crystal	space group	case	functional	calculated bandgap [eV]	measured
AlIn2As3	Pm	-	HSE06@PBE	0.97	-
In5GaSe6	Cm	sheet, 2 layers	HSE06@PBE	1.73	-
WMo3O12	Cm	sheet, 2 layers	DFT (PBE)	1.12	-
ordered GaTe0.5Se0.5	P63mc	two-dimensional structure, 2 monolayers	r2SCAN+D3(BJ)	1.34	GaTe0.5Se0.5 (alloy, monoclinic, C2/m): band gap 1.8 eV (nanostructure, photoluminescence)
NiPtW(100)	Imm2	5.4 Å thick film	DFT (PBEsol)	0.00	-
ZnSiN2(11-20)	P3m1	7.6 Å thick film	HSEsol	2.30	-
ordered HfS0.75Se1.25	Cm	-	HSE06@PBE	1.15	-
MgO	Fm-3m	(001) surface, 17.0 Å film	DFT (PBE)	3.63	bulk MgO (magnesia, Fm-3m): band gap 7.8 eV
ZnCdBe2Se4	Cm	-	hybrid DFT (HSE06)	3.01	-
orthorhombic BaF2(001)	-	4.0 Å thick film	HSE03	7.79	bulk BaF2 (Fm-3m): band gap 10.6 eV (probably a direct gap, at 298 K, by two-photon absorption)
CdPbSeTe	P3m1	(11-20) surface, 4.6 Å film	optB88-vdW	1.94	-
SnMgN2(11-20)	R3m	6.7 Å thick film	DFT (PBE)	0.46	bulk SnMgN2 (alloy, Fm-3m): band gap 2.3 eV